Ag3 Se2 in P-42_1m, No. 113
functional: DFT-r2SCAN
G: 10.5 GPa
modulus of elasticity in tension: 29.9 GPa
Poisson ratio: 0.42
volumetric mass density: 6.94 g cm⁻³
bulk modulus: 59.1 GPa
universal anisotropy index A^U: 0.25

Co3 Ru1 Y2 in R-3m, No. 166
functional: DFT-r2SCAN
net magnetization: 0.74 μB/atom

Cs3NbCl7 in P4/mbm
functional: r²SCAN+rVV10 shifted to the HSE06 gap
refractive index perpendicular to the c axis at 589 nm: 1.79
refractive index at 589 nm for light polarized along c: 1.81

RuIr3Ga4 in I4/mmm
functional: DFT-r2SCAN
L* value: 72
redness (a*): 2
CIELAB b*: -2
metric chroma C*ab: 2

Bi2MgRhO6 in P21/c
functional: DFT-r2SCAN
Mg quadrupolar coupling constant CQ (absolute value): 3.18 MHz
frequency of the uppermost Mg NQR line: 0.854 MHz
main component Vzz of the EFG tensor at Rh: -3.44 ×10²¹ V/m²
EFG asymmetry (Rh): 0.82

CsRb3Cu2As2 in Pm
functional: r²SCAN+rVV10
electron m* (∥ b): 0.30 m_e
electron eff. mass (2° off the (100) normal): 0.44 m_e
electron m* at 2° relative to the c axis: 0.50 m_e

Nb1 O4 Rh1 in Cmmm, No. 65
functional: DFT-r2SCAN
average Rh Bader charge: 1.51 e
average Nb Bader charge: 2.85 e
average O Bader charge: -1.09 e

Bi1 S8 Ti4 in C2, No. 5
functional: DFT-r2SCAN
G: 32.3 GPa
modulus of elasticity in tension: 80.5 GPa
Poisson ratio: 0.25
volumetric mass density: 3.90 g cm⁻³
bulk modulus: 51.0 GPa
universal anisotropy index A^U: 0.78

Cs1 F6 Ge1 K1 in P312, No. 149
functional: DFT-r2SCAN
main component Vzz of the EFG tensor at F: 13.4 ×10²¹ V/m²
EFG asymmetry (F): 0.05

Br1 I1 In1 Rb1 in P4/mmm, No. 123
functional: r²SCAN+rVV10
average Rb Bader charge: 0.81 e
average In Bader charge: 0.69 e
average I Bader charge: -0.73 e
average Br Bader charge: -0.77 e

La1 Ni3 in R-3m, No. 166
functional: DFT-r2SCAN
bandwidth of hyperbolic dispersion: 0.00 eV
mean imaginary part of the interband dielectric function from 800 to 2500 nm: 48

As1 Cr1 Hf1 in P-62m, No. 189
functional: DFT-r2SCAN
magnetic moment at the Hf site: -0.23 μB
magnetic moment at the Cr site: 2.70 μB

As4 Au1 Ni1 in P2_1/c, No. 14
functional: DFT-r2SCAN
ε″ (interband, 3 eV): 23
ε″ (interband, 5 eV): 6.7

Ca1 O5 Ti2 in Pmmn, No. 59
functional: DFT-r2SCAN
electron effective mass m*: 1.30 m_e

Cu1 Sc1 Zn2 in Cmcm, No. 63
functional: DFT-r2SCAN
ε′(633 nm): -4.3
imaginary part of the relative permittivity at 633 nm: 22

monoclinic ScOF in P21/c
functional: GW (G₀W₀@r²SCAN)
calculated VBM–CBM gap: 7.45 eV

Br1 Cl4 Fe1 Pb1 in P-1, No. 2
functional: DFT-HSE06
calculated min. direct gap: 2.69 eV
calculated band gap with SOC: 2.66 eV

O6 Sb2 W1 in Aea2, No. 41
functional: DFT-HSE06
calculated min. direct gap: 2.69 eV
calculated band gap with SOC: 2.63 eV
calculated direct band gap with SOC: 2.68 eV
lab value: O6 Sb2 W1 (P-1): band gap 2.38 eV (nanostructure, UV-vis absorption edge of a suspension), band gap 2.42 eV (nanostructure, UV-vis absorption edge of a suspension)

Ag1 Cu1 F3 in P-1, No. 2
functional: DFT-r2SCAN
single-crystal elastic constant C11: 98.7 GPa
single-crystal elastic constant C12: 67.1 GPa
single-crystal elastic constant C13: 56.1 GPa
single-crystal elastic constant C22: 108 GPa
single-crystal elastic constant C23: 67.3 GPa
single-crystal elastic constant C33: 94.5 GPa

Ag1 Cl5 K1 Sc1 in C2/c, No. 15
functional: r²SCAN+rVV10
main component Vzz of the EFG tensor at Sc: 2.09 ×10²¹ V/m²
EFG asymmetry (Sc): 0.80
Sc quadrupolar coupling constant CQ (absolute value): 11.1 MHz
frequency of the uppermost Sc NQR line: 2.22 MHz

P6 Sb4 Se18 in P2_1/c, No. 14
functional: r²SCAN+rVV10
bulk-to-shear modulus ratio: 1.70
longitudinal sound velocity: 2.93 km/s
sound velocity vT (shear mode): 1.68 km/s
mean sound velocity vm: 1.87 km/s
Debye temperature: 186 K
κph,min: 0.39 W m⁻¹ K⁻¹

Al4 Au4 Pd3 in Immm, No. 71
functional: DFT-r2SCAN
small-sphere absorption in water over the 400–700 nm range: 18 μm²/μm³
small-sphere absorption in water over the 700–1350 nm range: 5.2 μm²/μm³

Ga1 Ru1 Y1 in Pnma, No. 62
functional: DFT-r2SCAN
Y 4d partial density of states at the Fermi level per eV per Y atom: 0.66
Ru 4d partial density of states at the Fermi level per eV per Ru atom: 0.81
Ga 4s partial density of states at the Fermi level per eV per Ga atom: 0.047
Ga 4p partial density of states at the Fermi level per eV per Ga atom: 0.46

Cs1 Li1 Po2 Zn1 in I-4m2, No. 119
functional: r²SCAN shifted to the HSE06 gap + SOC
refractive index n (λ → ∞): 2.76
high-frequency relative permittivity: 7.62
RI at 589 nm: 3.10
static electronic birefringence: 0.097
birefringence at 589 nm: 0.359
direct-transition absorption onset at α = 1 × 10⁴ cm⁻¹: 0.93 eV